Simulation summary

Formula	Symmetry	Case	Method	Remark	Result	measured
As2S2O	C2	-	rev-vdW-DF2	doubtful	cell parameter a 9.962 Å; cell parameter along the b axis 4.435 Å; c-axis length 5.540 Å; O–neighbour distance averaged over the 2 closest atoms 1.866 Å	-
intermetallic In7Sn5	Pmm2	cadmium substitutional on tin (Cd_Sn) (next to 6 In and 6 Sn), 1 of 15 replaced	PBEsol	doubtful: the k-mesh, or the interpolation on it, may be too coarse	cell parameter a 3.331 Å; cell parameter along the b axis 10.16 Å; c-axis length 9.194 Å	-
Cd5HgSeTe5	P3m1	gallium substitutional on mercury (Ga_Hg), 1 of 4 replaced	r²SCAN	-	cell parameter a 4.593 Å; c-axis length 22.46 Å; ⟨d_NN⟩ (dopant site, 4-fold coordination) 2.725 Å; atomic volume change ΔΩ/Ω_0 -0.081 %	-
USi2	I41/amd	-	r²SCAN	-	cell parameter a 3.865 Å; c-axis length 14.08 Å; crystallographic density D_x 9.287 g cm⁻³; mean distance to the closest neighbouring atom 2.514 Å; smallest interatomic separation 2.288 Å	a = 3.922, c = 14.154 Å (diffraction), density 8.98 g/cm³ (body-centred tetragonal, theoretical density)
magnesium indium aluminum telluride (MgInAlTe4)	I-4	cadmium substitutional on indium (Cd_In), 1 of 5 replaced	r²SCAN	-	cell parameter a 6.212 Å; c-axis length 12.36 Å; ⟨d_NN⟩ (dopant site, 4-fold coordination) 2.838 Å; atomic volume change ΔΩ/Ω_0 -0.673 %	-
La5CSe4	I4	-	r²SCAN	-	cell parameter a 9.482 Å; c-axis length 6.052 Å	-
Hf3S3Se2Te	Cm	-	r2SCAN+rVV10	-	cell parameter a 18.76 Å; cell parameter along the b axis 3.625 Å; c-axis length 6.921 Å; crystallographic density D_x 6.827 g cm⁻³; mean distance to the closest neighbouring atom 2.595 Å; β (conventional cell) 108.5 degrees	-
intermetallic PtPd9Au2	P4/mmm	indium substitutional on palladium (In_Pd) (site 2 of 4), 1 of 18 replaced	r²SCAN	-	cell parameter a 3.945 Å; c-axis length 11.97 Å; ⟨d_NN⟩ (dopant site, 12-fold coordination) 2.823 Å; atomic volume change ΔΩ/Ω_0 1.179 %	-